We ran PBEsol on TiN [P-62m] (on the lattice of TiO) and found that its electronic density of states near the Fermi level (within about 0.2 eV) is 0.802 states/eV per atom. We ran PBEsol on Mg2 N2 Zr1 [No. 164] (-3% strain applied along the [0001] axis) and found that its electronic density of states near the Fermi level (within about 0.2 eV) is 0.248 states/eV per atom, its strain energy per atom is 8.227 meV per atom and its uniaxial normal stress (compression negative) is -6.612 GPa. We ran r2SCAN+rVV10 on NbWSSe3 [P3m1] (-0.8% biaxial strain in the (0001) plane) and found that its electronic density of states near the Fermi level (within about 0.2 eV) is 0.494 states/eV per atom. We ran HSE06 on Nb1 V3 [No. 123] and found that its electronic density of states near the Fermi level (within about 0.2 eV) is 1.364 states/eV per atom and its ⟨vF⟩ is 4.448 10⁵ m/s. When Ag1 Al1 Ga2 La1 [No. 44] is calculated with r2SCAN, the electronic density of states near the Fermi level (within about 0.2 eV) is 0.243 states/eV per atom, the orientationally averaged unscreened plasma frequency is 4.008 eV and the direction-averaged ρλ is 23.40 10⁻¹⁶ Ω m². When Ni1 Ru1 W2 [No. 123] is calculated with revTPSS, the electronic density of states near the Fermi level (within about 0.2 eV) is 0.543 states/eV per atom and the ⟨vF⟩ is 5.246 10⁵ m/s. We ran AM05 on Fe3Rh4Ge [P4/mmm] (at 8 GPa) and found that its electronic density of states near the Fermi level (within about 0.2 eV) is 0.933 states/eV per atom, its spin polarization near the Fermi level is -66.68 % and its maximum local spin moment is 3.027 μB. When Ge4 Pb1 [No. 160] (lattice fixed to that of SnGe4) is calculated with r2SCAN, the electronic density of states near the Fermi level (within about 0.2 eV) is 0.078 states/eV per atom. When ThCr2Si2-type SmIr2Si2 is calculated with HSEsol, the electronic density of states near the Fermi level (within about 0.2 eV) is 0.439 states/eV per atom, the spin polarization near the Fermi level is 46.29 % and the maximum local spin moment is 5.713 μB. We ran r2SCAN on B1 Pt6 Y2 [No. 225] and found that its electronic density of states near the Fermi level (within about 0.2 eV) is 0.623 states/eV per atom. When Co1 Rh1 Sc1 Si2 [No. 119] is calculated with r2SCAN-L, the electronic density of states near the Fermi level (within about 0.2 eV) is 0.474 states/eV per atom. When Mo1 Pt2 [No. 71] ((100) in-plane biaxial strain of +0.8%) is calculated with HSE06, the electronic density of states near the Fermi level (within about 0.2 eV) is 0.489 states/eV per atom, the ⟨vF⟩ is 6.490 10⁵ m/s, the strain energy per atom is 3.516 meV per atom and the mean in-plane stress (negative in compression) is 4.689 GPa. When Ag2SnGeAs2 [P1] (on the lattice of Au2SnGeAs2) is calculated with r2SCAN, the electronic density of states near the Fermi level (within about 0.2 eV) is 0.132 states/eV per atom. We ran optB88-vdW on Sc2 Si1 [No. 189] (lattice fixed to that of Ti2Si) and found that its electronic density of states near the Fermi level (within about 0.2 eV) is 1.142 states/eV per atom. When Ge1 Si1 Ta1 [No. 129] is calculated with MS2, the electronic density of states near the Fermi level (within about 0.2 eV) is 0.403 states/eV per atom. When rock-salt ZrN [Fm-3m] (+1.6% biaxial strain in the (110) plane, other dimensions held) is calculated with r2SCAN+SOC, the electronic density of states near the Fermi level (within about 0.2 eV) is 0.334 states/eV per atom, the ⟨vF⟩ is 10.07 10⁵ m/s, the orientationally averaged unscreened plasma frequency is 8.623 eV and the direction-averaged ρλ is 6.923 10⁻¹⁶ Ω m². Experiment gives ZrN (Fm-3m) a plasma energy of 8.07 eV (at room temperature, by spectroscopic ellipsometry, on an epitaxial film). When Ba4 N1 P1 [No. 10] is calculated with optB86b-vdW, the electronic density of states near the Fermi level (within about 0.2 eV) is 0.646 states/eV per atom. We ran LDA on Ca1 Cu1 La1 Ni1 [No. 38] and found that its electronic density of states near the Fermi level (within about 0.2 eV) is 0.720 states/eV per atom. When Mo6 Ti1 V1 [No. 123] is calculated with WC, the electronic density of states near the Fermi level (within about 0.2 eV) is 0.607 states/eV per atom. We ran HSE06 on Ag1 In1 S2 [No. 156] and found that its electronic density of states near the Fermi level (within about 0.2 eV) is 0.064 states/eV per atom. We ran r2SCAN on ZrAuAg2 [Pmm2] and found that its electronic density of states near the Fermi level (within about 0.2 eV) is 0.571 states/eV per atom, its ⟨vF⟩ is 4.822 10⁵ m/s, its orientationally averaged unscreened plasma frequency is 4.870 eV and its direction-averaged ρλ is 11.69 10⁻¹⁶ Ω m². We ran r2SCAN on Ni3 Ta1 [No. 223] and found that its electronic density of states near the Fermi level (within about 0.2 eV) is 0.879 states/eV per atom. We ran MS-B86bl on L12 PtPd3 [No. 221] and found that its electronic density of states near the Fermi level (within about 0.2 eV) is 1.782 states/eV per atom. We ran optB88-vdW on Pd2Tl3 [P-3m1] (-0.8% biaxial strain in the (10-10) plane) and found that its electronic density of states near the Fermi level (within about 0.2 eV) is 0.305 states/eV per atom.